DFT results

According to r2SCAN, CsNa2TaSe3O [Cm] has a directionally averaged hole effective mass (harmonic mean) of 1.206 m₀.
At the PBEsol+DMFT level, TiTa2VS8 [P2/m, No. 10] (cell parameters taken from HfTa2VS8) shows a largest screened d-shell local moment in the paramagnetic phase of 1.853 μB, a largest instantaneous d-shell magnetic moment of 2.370 μB and a ratio of the quasiparticle effective mass to the band mass of 2.727.
At the AM05 level, ordered In2.5Al0.5N2P [P3m1, No. 156] (uniaxial strain ε = -2% along [11-20]) shows an average DOS within approximately ±0.4 eV of the Fermi level of 0.095 states/eV per atom.
According to PBEsol, B-Ta2O5 [C2/c] has a volume of 12.0 Å3/atom. In experiments on Ta2O5 (Pmmm), the volume is 12.73 Å³/atom (diffraction).
According to AM05, LiYRhSb [F-43m, No. 216] has a bulk elastic modulus of 106 GPa.
At the PBEsol level, ScAl2CNO [R-3m] shows a volume of 11.1 Å3/atom.
At the PBEsol+U level, VTe [Cmcm, No. 63] (under biaxial strain of +2% in the (001) plane) shows a highest spin magnetic moment among all atomic sites of 2.437 μB.
According to r2SCAN+rVV10, GaB5N4P2 [P-6m2, No. 187] (remark: doubtful) has a directionally averaged hole effective mass (harmonic mean) of 0.530 m₀.
According to HSE06+D3(BJ), C4H8N10O8 [P-1, No. 2] (under 3 GPa pressure) has a calculated lowest direct band-gap energy E_dir of 3.769 eV and a directionally averaged hole effective mass (harmonic mean) of 3.641 m₀.
At the PBEsol level, ordered MgHf0.5Zr0.5N2 [P2/m, No. 10] (under biaxial strain of -2% in the (001) plane) shows a volume of 10.8 Å3/atom.
According to r2SCAN+D3(BJ), 1T-NbSe2 has a volume of 21.8 Å3/atom. Experimentally, NbSe2 (P-6m2) has a volume of 21.56 Å³/atom (diffraction).
At the r2SCAN level, Fe2Co4Pd [R3m, No. 160] shows a magnetic moment of 1.86 μ_B/atom.
At the r2SCANh level, ordered BeGe0.5Si0.5As2 [I-4, No. 82] shows a calculated lowest direct band-gap energy E_dir of 1.849 eV.
At the PET-OMat-S+D3(BJ) (machine-learned potential) level, C7H6ClNO4S [P-1, No. 2] (uniaxial strain ε = -0.5% along [001]) shows a volume of 10.8 Å3/atom. Measurements on unstrained C7H6ClNO4S (P-1) find a volume of 11.39 Å³/atom (298 K, diffraction).
At the WC level, Sr2YO3 [P-3m1, No. 164] (P-3m1 chemical order, 17% hetero-pairs) (remark: doubtful: it includes the strain energy of another functional's geometry) shows a formation energy of -2.86 eV per atom.
At the PBEsol level, Fe2CoPd [P-6m2, No. 187] shows an average DOS within approximately ±0.2 eV of the Fermi level of 1.096 states/eV per atom, a mean magnitude of the group velocity on the Fermi surface of 2.424 10⁵ m/s, a spin polarisation of the electronic states near the Fermi level of -68.84 % and a highest spin magnetic moment among all atomic sites of 2.671 μB.
At the PBEsol level, Sr2CaRuO6 [I4/m, No. 87] (under biaxial strain of -1.6% in the (001) plane) shows a magnetic moment of 0.20 μ_B/atom.
According to HSE06, Sn4S7Te [P3m1] (on the lattice of W4S7Te) (remark: doubtful: the cells may differ in a second way, such as a distortion that only some of them made, so their differences needn't come from the stated change) has a calculated band gap Eg of 0.00 eV.
At the r2SCAN+rVV10 level, frohbergite (FeTe2) shows a volume of 20.9 Å3/atom. When it is measured, the volume is 21.44 Å³/atom (diffraction).
At the SCAN level, Pd2NiSiGe2 [P-4m2, No. 115] shows an average DOS within approximately ±0.2 eV of the Fermi level of 0.291 states/eV per atom.
According to r2SCAN, Ag2Zn5Al [Pbam, No. 55] has an average DOS within approximately ±0.4 eV of the Fermi level of 0.298 states/eV per atom.
At the PBEsol level, HgBe2Te3 [Imm2, No. 44] shows a directionally averaged hole effective mass (harmonic mean) of 0.282 m₀, a VRH shear modulus G of 28.44 GPa, a Young's modulus (Voigt–Reuss–Hill average) of 72.39 GPa, a Voigt-Reuss-Hill Poisson ratio ν_VRH of 0.273 and a polycrystalline longitudinal sound velocity of 3.737 km/s.
According to HSE06+D3(BJ), C14H4Se12 [P-1, No. 2] has a calculated band gap Eg of 1.69 eV.
According to PBEsol, Os2Au5Si [Pbam, No. 55] (cell parameters taken from Fe2Au5Si) has an average DOS within approximately ±0.4 eV of the Fermi level of 0.628 states/eV per atom.